Task: estimate the WC result for BaSrLa4Cd2O10 (I422) (on the lattice of BaSrLa4Zn2O10).
Answer: calculated bandgap energy 2.74 eV

Q: What does MACE-MPA-0 (machine-learned potential) give for Ti3Mg2 (R-3m) (-2.4% (0001) biaxial strain, out-of-plane dimension fixed) (remark: without LO-TO splitting)?
A: The top zone-centre optical mode is 294 cm-1.

Task: estimate the HISS result for Ti5Ag3 (P-4m2).
Answer: magnetic moment 0.86 μ_B/atom

Task: estimate the PBEsol result for LuBiO2 (R-3m).
Answer: density of states N(E) averaged over approximately E_F ± 0.4 eV 0.174 states/eV per atom

Q: What does RPA@r2SCAN give for Sc2Se (P4/nmm) (remark: doubtful: it includes the strain energy of another functional's geometry)?
A: The formation energy is -1.16 eV/atom.

Q: What does PET-OMAD-S (machine-learned potential) give for Sc3RuRh2Ga3 (P-62m)?
A: The incompressibility is 126 GPa.

Q: What does LDA (VWN) give for PoSe2 (C2/m) (remark: doubtful)?
A: The average electron effective mass is 0.17 m₀.

Q: What does r2SCAN give for GdSbO4 (P2/c)?
A: The arithmetic mean of the Voigt and Reuss shear moduli is 73.57 GPa, the Young's modulus (Voigt–Reuss–Hill average) is 186.2 GPa, the maximum local spin moment is 6.916 μB, the VRH Poisson's ratio is 0.266, the polycrystalline longitudinal sound velocity is 5.601 km s⁻¹ and the v_t (polycrystal) is 3.164 km s⁻¹.

Q: What does r2SCAN give for Zr3Ir6FeCo2 (C2/m) (remark: not the ground state; doubtful: it relaxed to a cell whose proportions differ from the given one's by over 8%)?
A: The energy relative to the composition-weighted average of ZrIr2Co and ZrIr2Fe in their P4/mmm forms is -27.01 meV atom⁻¹, the VRH Poisson's ratio is 0.310, the polycrystalline longitudinal sound velocity is 4.971 km s⁻¹, the v_t (polycrystal) is 2.610 km s⁻¹ and the Debye temperature (elastic) is 350.3 K.

Q: What does r2SCAN give for Rh4Ni (I4/m) (remark: without LO-TO splitting)?
A: The top zone-centre optical mode is 231 cm-1.

Task: estimate the r2SCAN result for HfZrSi2As2 (P4mm).
Answer: 300 K lattice-scattering resistivity in the basal plane 13.97 uOhm cm, phonon-limited resistivity along the c axis at 300 K 76.58 uOhm cm, λ_e-ph 0.446 and mean free path l_e of conduction electrons at 300 K 8.935 nm

Task: estimate the GLLB-SC result for alpha-PbO (P4/nmm) (-1.5% isotropic strain within the (110) plane).
Answer: calculated bandgap energy 2.30 eV
When unstrained PbO (α-PbO litharge, tetragonal, P4/nmm) is measured, the band gap is 1.92 eV.

Q: What does PBEsol give for La4Lu3ScO12 (P-1)?
A: The mean atomic volume is 14.1 Å^3/atom.

Q: What does r2SCAN give for Cs2CuAuO4 (Amm2)?
A: The hole effective mass m_h* harmonically averaged over directions is 2.078 m₀.

Q: What does HSE06+BSE give for K2CdGeO4 (I-4)?
A: The index of refraction at 589 nm (excitons included) is 1.905.

Task: estimate the HSE06 result for NiAs-type TiS (-2.4% (10-10) biaxial strain, out-of-plane dimension fixed).
Answer: average v_F 3.523 10⁵ m/s, strain energy per atom 20.44 meV atom⁻¹ and avg. in-plane stress (+ = tension) -10.24 GPa

Task: estimate the PBEsol result for ZrPtPdIn (F-43m).
Answer: density of states N(E) averaged over approximately E_F ± 0.2 eV 0.621 states/eV per atom, average v_F 4.471 10⁵ m/s, arithmetic mean of the Voigt and Reuss shear moduli 32.35 GPa, Young's modulus (Voigt–Reuss–Hill average) 91.27 GPa, stiffness matrix element C11 184.3 GPa and stiffness matrix element C12 163.4 GPa

Q: What does r2SCAN give for Sc2GeSi2 (P4/mbm)?
A: The formation energy is -0.60 eV/atom.

Q: What does HSE06 give for CaLaCd2 (Fm-3m)?
A: The mean atomic volume is 29.6 Å^3/atom.

Q: What does MS-B86bl give for Co2AgAl2 (Cm)?
A: The density of states N(E) averaged over approximately E_F ± 0.4 eV is 0.571 states/eV per atom, the DOS spin polarization near E_F is -32.62 % and the maximum local spin moment is 1.441 μB.

Q: What does r2SCAN give for rhombohedral Al4C3 (R-3m) (+1.2% [11-20] uniaxial strain)?
A: The frequency of the lowest Γ-point optical mode (negative values denote imaginary frequencies) is 179.0 cm-1, the mean phonon thermal conductivity κ_ph at a temperature of 300 K is 26.12 W/m·K, the basal-plane (⊥ c) lattice thermal conductivity at T = 300 K is 26.50 W/m·K, the phonon thermal conductivity along the c-axis at 300 K is 25.36 W/m·K and the isotropic average of the lattice thermal conductivity tensor at 300 K in the absence of isotopic disorder is 26.16 W/m·K.

Task: estimate the HSE06 result for SrPb3Se4 (Cmmm).
Answer: lattice constant a 8.779 Å, unit-cell parameter b 12.40 Å, unit-cell edge length c 4.384 Å, density 7.131 g/cm3 and mean nearest-neighbour (NN) spacing 3.100 Å

Q: What does HSE06 give for Ba2SrRuS6 (R-3) (remark: not the ground state; doubtful)?
A: The formation energy is -1.22 eV/atom.

Task: estimate the mBEEF result for GaAl5Sb3As3 (P3m1).
Answer: formation energy -0.39 eV/atom

Task: estimate the mTASK result for Hf2SnSTe5 (Cm).
Answer: density of states N(E) averaged over approximately E_F ± 0.4 eV 0.391 states/eV per atom

Task: estimate the PET-OMat-S (machine-learned potential) result for CsKIn2O2 (Cm) (+3.6% shear strain between [001] and [010]).
Answer: frequency of the lowest Γ-point optical mode (negative values denote imaginary frequencies) 49.08 cm-1

Q: What does HSE06 give for ordered W0.375Mo0.625 (P-4m2) (remark: doubtful: the average over energy may be far from the value at the Fermi level itself, and can even change the other way)?
A: The density of states N(E) averaged over approximately E_F ± 0.2 eV is 0.348 states/eV per atom.

Q: What does PBEsol+D3(BJ) give for SiP (R-3m) (at 3 GPa) (remark: without LO-TO splitting)?
A: The top zone-centre optical mode is 565 cm-1.
In the lab, SiP (Cmc21) at ambient pressure shows a highest zone-centre phonon of 554 cm⁻¹ (polarised Raman).

Task: estimate the r2SCAN+D3(BJ) result for V3GeS8 (Immm).
Answer: density of states N(E) averaged over approximately E_F ± 0.4 eV 0.397 states/eV per atom, DOS spin polarization near E_F 72.54 % and maximum local spin moment 1.432 μB

Q: What does r2SCAN+rVV10 give for Sn2NbTe6 (C2/m)?
A: The mean atomic volume is 30.9 Å^3/atom.

Q: What does r2SCAN give for ScTa5 (P-62m)?
A: The density of states N(E) averaged over approximately E_F ± 0.2 eV is 1.093 states/eV per atom.

Task: estimate the M06 result for ordered ZnS0.8Te0.2 (R3m) (at 4.5 GPa).
Answer: calculated bandgap energy 1.82 eV